Simulation summary

orthorhombic chromium arsenide
functional: B3LYP
spin moment of Cr: 3.06 μB
spin moment of As: 0.00 μB
measured: ordered moment 1.67 μB (MnP type, for Cr, double helix)

monoclinic chromium(III) chloride
functional: rev-vdW-DF2
spin moment of Cr: 2.66 μB
measured: CrCl3 (hexagonal): ordered moment 2.7 μB (for Cr, neutron diffraction)

Cr₅B₃ in I4/mcm
functional: AM05
spin moment of Cr: 0.00 μB

Cr₅Si₃ in I4/mcm
functional: HSE06+D3
spin moment of Cr: 3.09 μB
spin moment of Si: 0.02 μB

MgCr2O4 in Fd-3m
functional: revPBE+D3
spin moment of Cr: 2.35 μB
measured: ordered moment 2.2 μB (spinel, for Cr)

trichromium silicide in Pm3̄n
functional: revPBE+D3
spin moment of Cr: 0.00 μB

chromium gallium carbide in P6₃/mmc
functional: HSE06
spin moment of Cr: 2.37 μB

TlCr5Se8 in C2/m
functional: revTPSS
spin moment of Cr: 2.69 μB

chromium(II) fluoride in P2₁/c
functional: r²SCAN+D4
spin moment of Cr: 3.09 μB
measured: ordered moment 3.96 μB (distorted rutile, for Cr)

PdCrO₂ in R3̄m
functional: optB86b-vdW
spin moment of Cr: 2.18 μB
measured: ordered moment 2.2 μB (delafossite, single crystal, for Cr, 2 K, single-crystal neutron diffraction)

Cr₃B₄ in Immm
functional: optB86b-vdW
spin moment of Cr: 0.00 μB

CrSb2 in Pnnm
functional: rev-vdW-DF2
spin moment of Cr: 2.56 μB
measured: ordered moment 1.94 μB (marcasite/loellingite type, for Cr, 4 K, neutron diffraction)

rock-salt CrN in Fm-3m
functional: LDA
spin moment of Cr: 1.65 μB
measured: ordered moment 2.4 μB (for Cr, in the orthorhombic phase below the Néel point, by neutron diffraction)

rhombohedral chromium tribromide
functional: rev-vdW-DF2
spin moment of Cr: 2.80 μB
measured: ordered moment 2.74 μB (rhombohedral layered, for Cr, 6 K, neutron powder diffraction)

orthorhombic heptachromium tricarbide
functional: HSEsol
spin moment of Cr: 2.81 μB

A15 Cr₃Ir
functional: OFR2
spin moment of Cr: 1.32 μB

CrCl2 in Pnnm
functional: HSEsol
spin moment of Cr: 3.40 μB
measured: ordered moment 3.86 μB (distorted rutile, for Cr)